- La3Rh2InGa2 (Amm2): DFT (PBEsol) average volume per atom 23 Å³/atom
- L21 Co$_{2}$FeAl: EAM (force field) average volume per atom 12 Å³/atom
- tetragonal Ba$_{2}$TaTiO$_{6}$ (P4/mmm): HSE06 hybrid DFT average volume per atom 13 Å³/atom
- rhombohedral TiNBr (R$\bar{3}$m): rev-vdW-DF2 average volume per atom 16 Å³/atom [experiment: TiNBr (Pmmn): volume 18.26 Å³/atom (diffraction)]